First-principles data

Li3Bi (Fm-3m), cell parameters taken from Li3Sb by GW (G0W0 from PBE) => calculated bandgap energy 0.97 eV [measured: unstrained Li3Bi (Fm-3m): band gap 0.7 eV (thermal gap)]
NaCaF3 (Pm-3m) by RPBE => calculated smallest direct gap 5.309 eV
rock-salt SrTe, +3.6% equibiaxial strain in (111), other strain components zero by LDA => calculated bandgap energy 1.54 eV [measured: unstrained SrTe (Fm-3m): smallest direct gap 3.6 eV (optical spectroscopy)]
cristobalite-type BAsO4, +0.5% (001) biaxial strain by GW (G0W0 from PBEsol) => calculated bandgap energy 7.68 eV
ZrLi (Pm-3m), cell parameters taken from ZrRu by GGA-PBEsol (remark: without LO-TO splitting) => highest phonon wavenumber at q = 0 (without LO–TO splitting) 437 1/cm
B2 RuAl, at a pressure of 2.5 GPa by GGA-PBEsol => DOS near E_F (about ±0.2 eV) 0.766 states/eV per atom, mean Fermi speed 5.745 10⁵ m/s, intraband plasma frequency ω_p (isotropic average) 7.938 eV, orientationally averaged ρλ figure of merit 5.491 10⁻¹⁶ Ω m²
cubic SrCl2, -1% (110) biaxial strain by PET-MAD-S 1.6 (machine-learned potential) => strain-induced change in total energy 1.045 meV per atom, mean biaxial stress (tension positive) -0.602 GPa
Li3Ga2 (R-3m) by MACE-MPA-0 (machine-learned potential) => enthalpy of formation -0.33 eV per atom
CaB6 (Pm-3m) by PET-OMAD-S (machine-learned potential) => V/N 10.0 Å^3/atom [measured: volume 10.17 Å³/atom (diffraction)]
Al3PAs2 (I-4m2) by LDA => V/N 21.6 Å^3/atom
B1 CaS by r²SCAN => V/N 23.2 Å^3/atom [measured: volume 23.03 Å³/atom (diffraction)]
cubic KTaO3, at a pressure of 10 GPa by LDA (remark: doubtful) => directional harmonic mean hole mass ⟨1/m_h*⟩⁻¹ 1.353 m0